YInN2 [I41/amd], (001) surface, 11.6 Å film | WC | electron affinity χ: 3.55 eV
GeO8Sn2Ti [No. 160] | DFT-PBEsol | formation energy: -1.80 eV atom⁻¹
(0001)-oriented Te surface [No. 152], t_film = 8.0 Å | DFT-r2SCAN | E_surf: 0.57 J/m²
CuPdSn8 [No. 21] | PET-OMat-S (machine-learned potential) | compression modulus: 46 GPa
(010)-oriented alpha-F2Pb surface, t_film = 7.7 Å | DFT-PBE | E_surf: 0.23 J/m²
GaInO3 [No. 161] | PBE0+D3(BJ) | theoretical largest E_g near the Fermi energy: 4.128 eV | theoretical HOMO-LUMO energy gap ΔE_HL: 4.128 eV [experiment: GaInO3 (β-Ga2O3 type, C2/m): band gap = 3.3 eV (approximate)]
GaN, film, in (110) orientation,, approx. thickness 10 Å, Al instead of the outermost Ga | r²SCAN+D3(BJ) | E_vac − E_VBM: 5.69 eV
(110)-oriented MoNi4V surface [No. 12], t_film = 9.8 Å | DFT (LDA) | work function φ: 4.72 eV
SSeW [No. 160] | DFT-HSE06 | theoretical VBM–CBM gap: 1.34 eV [experiment: SSeW (R3m): optical gap = 1.84 eV (film, 1 layer, photoluminescence band centre)]
MgO2Zn, film, in (110) orientation,, roughly 8 Å in thickness, a {100} face of the cubic parent, outermost zinc substituted with beryllium | DFT-PBEsol | E_vac − E_VBM: 5.59 eV
SiSr [No. 63] | rev-vdW-DF2 (remark: doubtful) | average Fermi velocity: 3.729 10⁵ m/s
(10-10)-oriented N3Ti2Zr surface [No. 164], t_film = 10.7 Å | DFT-PBE | work function φ: 3.99 eV
(110)-oriented Pb2STe surface [No. 123], t_film = 6.3 Å | DFT-PBEsol | E_vac − E_VBM: 4.39 eV
AgCl3Cu2 [No. 119] | PET-OMAD-S (machine-learned potential) | atomic volume: 20.5 Å^3/atom
W4Ta3Mo [Pm] | DFT-PBEsol | D(E) averaged from about 0.4 eV below to about 0.4 eV above E_F: 0.785 states/eV per atom | mixing energy relative to WMo and WTa in the Ama2 structure: 4.514 meV/atom
(11-20)-oriented AsIn2N surface [No. 156], t_film = 7.7 Å | DFT-PBEsol | E_surf: 0.29 J/m²
Ge3Si [No. 8], neutral Si-on-Ge antisite (SiGe) (site 8 of 9), 36-atom simulation cell, Ge-rich chemical potentials | PET-MAD-S 1.6 (machine-learned potential) | formation energy: -0.01 eV
(100)-oriented AuCu surface [No. 59], t_film = 8.4 Å | DFT (LDA) | D(E) averaged from about 0.2 eV below to about 0.2 eV above E_F: 0.329 states/eV per atom
(010)-oriented Cd2S2SeZn surface [No. 44], t_film = 6.1 Å | DFT-PBE | electron affinity χ: 3.82 eV
(010)-oriented GeSiSn surface [No. 8], 4.2 Å thick hydrogen-passivated film | DFT-PBE | E_vac − E_VBM: 4.99 eV
Se2SnZn [No. 160], 2D sheet, 1-layer | HSE06@PBE | theoretical minimum direct band gap: 2.204 eV
Hf2NiRu [No. 225] | DFT-PBE | lattice parameter a: 6.448 Å | calculated density: 12.80 g/cc | average nearest-neighbour interatomic distance: 2.792 Å | smallest interatomic separation: 2.792 Å
HfPtS2Se2 [Pm], Br substituting for Se (next to 2 Hf and 1 Pt), 1 in 8 | PET-OMat-S+D3(BJ) (machine-learned potential) | substitution energy E_sub: -0.48 eV
perovskite BaO3Sn | SevenNet-0 (machine-learned potential) | atomic volume: 14.7 Å^3/atom [experiment: volume = 13.87 Å³/atom (diffraction)]